Formula; Space group; System; Method; Remark; Result; lab value
C₂H₂Cl₄; No. 14; -; PBEsol+D3; doubtful; hole mass (harmonic mean over directions) 2.529 m_e; -
C₁₆H₄F₁₀N₄; No. 2; -; r2SCAN+rVV10; -; calculated band gap 2.3 eV; -
Mo-Ru-Ni compound Mo₅Ru₃Ni₂; No. 8; under an applied pressure of 5 GPa; BEEF-vdW; -; density of states within about 0.2 eV of the Fermi level 0.946 states/eV per atom; -
Zr2B3; Cmcm; +1% uniaxial strain along [001]; GGA-PBEsol; -; volume 11 Å³ per atom; -
Co-Pd-Cu compound Co₂PdCu₂; No. 12; -; r²SCAN; -; "density of states within about 0.2 eV of the Fermi level 0.652 states/eV per atom; spin polarisation near the Fermi level -57.00 %; largest spin moment on one atom 1.913 μB"; -
ordered ZnSe₀.₁₂₅Te₀.₈₇₅; No. 25; +3.6% [100]/[001] shear strain; TPSSh; -; "calculated smallest direct gap 1.691 eV; median energy of the optical transitions 5.223 eV"; -
Ba6Ni5O15; R32; -; r²SCAN; -; volume 14 Å³ per atom; -
FeMnSe₃ (iron manganese selenide); No. 36; -; SevenNet-l3i5 (machine-learned potential); -; "shear modulus (Hill average) 46.94 GPa; Young's modulus (Hill average) 120.0 GPa; Poisson's ratio (Hill average) 0.279; longitudinal speed of sound in a polycrystal 4.692 km/s; transverse speed of sound in a polycrystal 2.599 km/s; elastic Debye temperature 337.8 K"; -
CaRuC; P4/nmm; at 4.5 GPa; PET-OMat-S (machine-learned potential); -; volume 17 Å³ per atom; -
PbTe₂ (lead telluride); No. 205; -; SG4; -; "longitudinal speed of sound in a polycrystal 2.309 km/s; transverse speed of sound in a polycrystal 0.665 km/s; elastic Debye temperature 67.96 K"; -
brownmillerite Sr₂Fe₂O₅; No. 57; [010] axis strained uniaxially by +1.6%; r²SCAN; -; calculated band gap 0.0 eV; Sr2Fe2O5 (Ima2): band gap 2.0 eV (film, optical transmission edge)
Co-Pt-Pd compound Co₆PtPd; No. 8; -; EAM (force field); -; "shear modulus (Hill average) 57.38 GPa; Young's modulus (Hill average) 156.4 GPa; Poisson's ratio (Hill average) 0.362; longitudinal speed of sound in a polycrystal 4.855 km/s; transverse speed of sound in a polycrystal 2.256 km/s; elastic Debye temperature 329.8 K"; -
TiTaPt2AlCu3; Pmm2; -; GGA-PBEsol; -; volume 14 Å³ per atom; -
InAl₅P₂As₄; No. 156; under an applied pressure of 1.5 GPa; MS1; -; hole mass (harmonic mean over directions) 0.293 m_e; -
Y-Ga compound YGa₂; No. 63; lattice fixed to that of YSn₂; GGA-PBEsol; -; density of states within about 0.2 eV of the Fermi level 0.802 states/eV per atom; -
okayamalite (Ca₂B₂SiO₇); -; [100] axis strained uniaxially by -1%; DFT-LDA; -; mean electron effective mass 0.60 electron masses; -
Ag8Pb; I4/mmm; -; BEEF-vdW; -; formation energy 0.0 eV per atom; -
SrSnS₂ (strontium tin sulfide); No. 26; -; GGA-PBEsol; -; formation energy -1.3 eV per atom; -
InAlO₃ (indium aluminum oxide); No. 161; (101̄0)-plane biaxial strain: -3%; r²SCAN; -; calculated band gap 3.2 eV; -
C₆H₄Br₂O₂S; No. 7; (001)-plane biaxial strain: +2%; r2SCAN+D3(BJ); -; "lattice constant a 4.045 Å; lattice constant b 11.36 Å; lattice constant c 9.693 Å; density 2.384 g/cm³; mean distance to the nearest neighbour 1.342 Å; shortest distance from S to its first shell of neighbours 1.724 Å"; -
Cs2GeClBr3; Immm; -; r²SCAN; -; hole mass (harmonic mean over directions) 0.199 m_e; -
V-W compound VW₈; No. 139; -; GGA-PBEsol; -; formation energy 0.0 eV per atom; -
LiS (lithium sulfide); No. 194; -; PET-OMat-S (machine-learned potential); -; volume 16 Å³ per atom; -
TaMoN; P4/nmm; -; HSE; doubtful: it includes the strain energy of another functional's geometry; formation energy -0.9 eV per atom; -